First-principles data

According to evGW0@PBEsol, Al3As3Ga3PSb2 in Cm has a computed min. direct gap of 1.660 eV.
According to TASK, InAl4PSb4 in I-4 has a computed min. direct gap of 2.332 eV.
According to DD-RSH-CAM, AuCsHgSe2 in Cmme has a computed min. direct gap of 2.869 eV.
According to PBEsol, Cs2HgSe2 in C2/m (biaxially strained by +1.2% in the (001) plane) has a computed min. direct gap of 1.657 eV. Experiment gives Cs2HgSe2 (Pbam) an optical gap of 3.0 eV (at an unstated temperature, by diffuse reflectance, on a powder).
At the evGW@r2SCAN level, C2N2Te3 in Pnma shows a computed min. direct gap of 3.605 eV.
According to M06-SX, Ca3OTe2 in P-3m1 has a computed min. direct gap of 1.997 eV and a directional harmonic mean hole mass ⟨1/m_h*⟩⁻¹ of 0.359 m_e.
According to WC, SnO2 in Fd-3m has a computed min. direct gap of 1.948 eV. In the lab, SnO2 (rutile, P42/mnm) shows a band gap of 3.5 eV.
According to PBEsol, CdK2O4Ti in I-4 has a computed min. direct gap of 3.313 eV.